{"formula": "hexagonal BeNb2O4", "sg": "#194", "xc": "DFT-r2SCAN", "volume [A^3/atom]": 10}
{"formula": "Ba3Al2Sb4", "sg": "Pnma", "xc": "DFT-HSE06", "volume [A^3/atom]": 35}
{"formula": "rhombohedral Li2Y6N7", "sg": "#148", "xc": "DFT-r2SCAN", "volume [A^3/atom]": 14}
{"formula": "monoclinic ordered Hf0.25Zr1.75O3S", "sg": "#4", "xc": "DFT-r2SCAN", "volume [A^3/atom]": 13}
{"formula": "PbO", "sg": "P4/nmm", "xc": "DFT-r2SCAN", "volume [A^3/atom]": 21, "observed": "volume 19.83 Å³/atom (295 K, diffraction)"}
{"formula": "monoclinic Bi2MgCo2O8", "sg": "#12", "xc": "r2SCAN+U", "volume [A^3/atom]": 12}
{"formula": "monoclinic KHg2NbMo2Te2Se4", "sg": "#8", "xc": "r2SCAN+rVV10", "volume [A^3/atom]": 24}
{"formula": "hexagonal ZrRhSn", "sg": "#190", "xc": "DFT-r2SCAN", "volume [A^3/atom]": 19}
{"formula": "NiMn5N5", "sg": "P4/nmm", "xc": "DFT-r2SCAN", "volume [A^3/atom]": 9}
{"formula": "monoclinic BaNdMgTaO6", "sg": "#4", "xc": "DFT-r2SCAN", "volume [A^3/atom]": 13}
{"formula": "cubic ordered Ga0.25Al0.75As", "sg": "#215", "xc": "DFT-HSE06", "volume [A^3/atom]": 23}
{"formula": "CsRbCdSiSe4", "sg": "Pca21", "xc": "DFT-r2SCAN", "volume [A^3/atom]": 32}
{"formula": "PbAl2S4", "sg": "Cccm", "xc": "DFT-HSE06", "volume [A^3/atom]": 23}
{"formula": "monoclinic NaCu3Ti2O6", "sg": "#12", "xc": "r2SCAN+U", "volume [A^3/atom]": 12}
{"formula": "rhombohedral Mg13Se7S6", "sg": "#166", "xc": "DFT-r2SCAN", "volume [A^3/atom]": 19}
{"formula": "trigonal KTaWO6", "sg": "#143", "xc": "r2SCANh", "volume [A^3/atom]": 16}
{"formula": "ZnBe31O32", "sg": "P-4m2", "xc": "DFT-r2SCAN", "volume [A^3/atom]": 7}
{"formula": "orthorhombic Li2CuVSe2S2", "sg": "#31", "xc": "DFT-r2SCAN", "volume [A^3/atom]": 21}
{"formula": "monoclinic CuNi3O4", "sg": "#12", "xc": "r2SCAN+U+rVV10", "volume [A^3/atom]": 9}
{"formula": "cubic NaBiInF6", "sg": "#216", "xc": "DFT-r2SCAN", "volume [A^3/atom]": 20}
{"formula": "cubic TaW7", "sg": "#229", "xc": "DFT-r2SCAN", "volume [A^3/atom]": 16}
{"formula": "ZnS2", "sg": "Pa-3", "xc": "DFT-r2SCAN", "volume [A^3/atom]": 18}
{"formula": "rhombohedral NaCu3O2", "sg": "#166", "xc": "r2SCAN+U", "volume [A^3/atom]": 14}
{"formula": "tetragonal CuNiO2", "sg": "#141", "xc": "HSEsol", "volume [A^3/atom]": 9}
{"formula": "AgZn3", "sg": "Pmmn", "xc": "DFT-r2SCAN", "volume [A^3/atom]": 15}
{"formula": "Hf2Zr2Ta2O13", "sg": "C2/m", "xc": "DFT-r2SCAN", "volume [A^3/atom]": 14}
{"formula": "monoclinic LiAlW2O8", "sg": "#8", "xc": "r2SCAN+U", "volume [A^3/atom]": 12}
{"formula": "SiB4O8", "sg": "P4322", "xc": "DFT-r2SCAN", "volume [A^3/atom]": 16}
{"formula": "trigonal YSi3O", "sg": "#164", "xc": "r2SCAN+rVV10", "volume [A^3/atom]": 18}
{"formula": "SrAc2MoO6", "sg": "P21/c", "xc": "DFT-r2SCAN", "volume [A^3/atom]": 16}
{"formula": "rhombohedral CaMgSe2", "sg": "#166", "xc": "r2SCAN+rVV10", "volume [A^3/atom]": 23}
{"formula": "rhombohedral PbSc3Te6", "sg": "#148", "xc": "DFT-r2SCAN", "volume [A^3/atom]": 32}